Simulation summary

Within PW91, BaClHfN in R3m, rhombohedral (remark: doubtful: it includes the strain energy of another functional's geometry) is found to have a ΔH$_{f}$ of -1.28 eV atom⁻¹.
AlGa$_{2}$O$_{6}$Sc in R3, rhombohedral (+3.6% shear strain between [11-20] and [1-100]) was studied in GGA-PBE, where its m$_{h}$* (harmonic average over directions) equals 1.918 m_0, its strain energy equals 3.886 meV atom⁻¹ and its shearing stress (τ) equals 3.391 GPa.
Within GGA-PBEsol, CCr$_{2}$Li$_{2}$S in P4mm, tetragonal is found to have a mean atomic volume of 11.7 Å³ per atom.
Experiment gives unstrained Cu (Fm-3m) a volume of 11.81 Å³/atom (diffraction). Within GGA-PBE, Cu in Fm-3m (-3% biaxial strain in the (110) plane) is found to have a mean atomic volume of 11.7 Å³ per atom.
Al$_{4}$In$_{2}$N$_{3}$Sb$_{3}$ in P3m1, trigonal (at 4 GPa) was studied in rVV10, where its mean atomic volume equals 18.7 Å³ per atom.
As$_{3}$Ca$_{5}$H in P6$_{3}$/mcm, hexagonal was studied in GGA-PBEsol, where its mean atomic volume equals 22.1 Å³ per atom.
Within GGA-PBE, HfWN2 in P-3m1 (remark: doubtful: it includes the strain energy of another functional's geometry) is found to have a ΔH$_{f}$ of -0.76 eV atom⁻¹.
C$_{2}$Ge$_{2}$PbSi$_{3}$ in P3m1, trigonal was studied in WC, where its density of states N(E) averaged over approximately E$_{F}$ ± 0.2 eV equals 0.174 states/eV per atom.
Within r2SCAN+rVV10, Pb3ZrTi2O9 in Cmmm (at 2 GPa) is found to have a mean atomic volume of 12.7 Å³ per atom.
Experimentally, unstrained CuZr (amorphous) has a density of 7.3 g/cm³ (metallic glass). Within GGA-PBEsol, CuZr in Cm, monoclinic (-1.5% biaxial strain in the (010) plane) is found to have a lattice parameter a of 6.339 Å, a b-axis length of 8.282 Å, a cell length c of 5.222 Å, a ρ of 7.739 g/cm³, a ⟨d$_{NN}$⟩ of 2.616 Å and a distance from zirconium to the closest atom in its first coordination shell of 2.651 Å.
Within GFN1-xTB (tight binding), SSe$_{3}$W$_{2}$ in P3m1, trigonal is found to have a mean atomic volume of 18.3 Å³ per atom.
Cd$_{6}$S$_{5}$Te in P3m1, trigonal was studied in GGA-PBE, where its ρ equals 4.859 g/cm³, its ⟨d$_{NN}$⟩ equals 2.584 Å, its lattice parameter a equals 4.261 Å, its cell length c equals 20.92 Å and its average nearest-neighbor distance at the 4-coordinate Cd site equals 2.615 Å.
Within HSE06@PBE, SnSiGe2O8 in P-1 is found to have a calculated bandgap of 3.78 eV.
layered hexagonal AlN (-2.4% uniaxial strain along [0001]) was studied in GGA-PBE, where its strain energy equals 4.270 meV atom⁻¹ and its uniaxial stress (+ tensile, − compressive) equals -5.730 GPa.
Within PBE0, PbHgS2 in I4/mcm is found to have a calculated E$_{g}$ (direct) of 1.059 eV.
Ca2Cl3Br in P3m1 was studied in HSE06@PBE, where its calculated E$_{g}$ (direct) equals 6.531 eV.
Within r²SCAN, NiSi$_{2}$Zr in P4/mmm, tetragonal is found to have a density of states N(E) averaged over approximately E$_{F}$ ± 0.2 eV of 0.444 states/eV per atom and a mean Fermi velocity ⟨v$_{F}$⟩ of 5.078 10⁵ m/s.
Cd2Zn2Se3Te in Cm was studied in GGA-PBEsol, where its mean atomic volume equals 26.4 Å³ per atom.
Within GGA-PBE, FeRuSi$_{4}$ in R-3m, rhombohedral (remark: doubtful: it includes the strain energy of another functional's geometry) is found to have a ΔH$_{f}$ of -0.27 eV atom⁻¹.
As measured, unstrained IrMnSb (C1_b half-Heusler, F-43m) has a saturation moment per atom of 1.27 μB. half-Heusler IrMnSb in F-43m, cubic (+2.4% uniaxial strain along [001]) was studied in GGA-PBE, where its magnetization M equals 1.01 μ_B/atom.
GaN$_{3}$Sc$_{2}$ in P-3m1, trigonal was studied in GGA-PBE, where its average electron effective mass equals 0.41 m_0.
Within LDA, SSiZr in P4/nmm, tetragonal (+1% biaxial strain in the (001) plane, other dimensions held) is found to have a strain energy of 3.274 meV atom⁻¹ and a half-trace of the in-plane stress tensor (compression negative) of 3.454 GPa.
Within PET-OMAD-S (machine-learned potential), HfSi5C6 in R3 is found to have a mean atomic volume of 11.1 Å³ per atom.
Within GGA-PBEsol, Cd$_{2}$Hg$_{3}$Se$_{2}$Te$_{3}$ in Imm2, orthorhombic (+3% biaxial strain in the (001) plane) is found to have a strain energy of 6.606 meV atom⁻¹ and a half-trace of the in-plane stress tensor (compression negative) of 1.110 GPa.
Within LDA, Mo$_{2}$S$_{3}$Te in P3m1, trigonal (-0.75% uniaxial strain along [0001]) is found to have a mean atomic volume of 18.4 Å³ per atom.
Ag$_{2}$GaInTe$_{4}$ in Aem2, orthorhombic was studied in LDA, where its ρ equals 6.173 g/cm³, its ⟨d$_{NN}$⟩ equals 2.657 Å, its lattice parameter a equals 8.835 Å, its b-axis length equals 8.866 Å and its cell length c equals 12.51 Å.
Cu$_{9}$NiPt$_{2}$ in P4/mmm, tetragonal (+2.4% shear strain between [001] and [100]) was studied in GGA-PBEsol, where its strain energy equals 1.962 meV atom⁻¹.
layered Li$_{2}$MnO$_{3}$ (+1.6% uniaxial strain along [010]) was studied in HSE03, where its magnetization M equals 0.00 μ_B/atom.
rocksalt InN in Fm-3m, cubic (+0.75% uniaxial strain along [001]) was studied in MACE-MPA-0 (machine-learned potential), where its strain energy equals 0.445 meV atom⁻¹ and its uniaxial stress (+ tensile, − compressive) equals 1.446 GPa.
AlGa$_{2}$Lu$_{2}$N$_{5}$ in I4mm, tetragonal was studied in GGA-PBE, where its ρ equals 8.617 g/cm³, its ⟨d$_{NN}$⟩ equals 2.039 Å, its lattice parameter a equals 3.247 Å, its cell length c equals 21.43 Å and its average nearest-neighbor distance at the 6-coordinate Lu site equals 2.306 Å.
Within GGA-PBE, NaAlH4 in I41/a (-4.5% biaxial strain in the (001) plane) is found to have a strain energy of 8.118 meV atom⁻¹ and a half-trace of the in-plane stress tensor (compression negative) of -2.558 GPa.
Within r²SCAN, a sheet of SbScSeTe2 (remark: doubtful) is found to have a valence band maximum below the vacuum level of 4.49 eV.